Computed values

tristrontium aluminate in R3̄ by an estimate of Ce³⁺'s light (PBEsol ΔSCF and a learned potential's force constants, scaled to measurement) => estimated energy of Ce³⁺'s 5d-4f emission 2.77 eV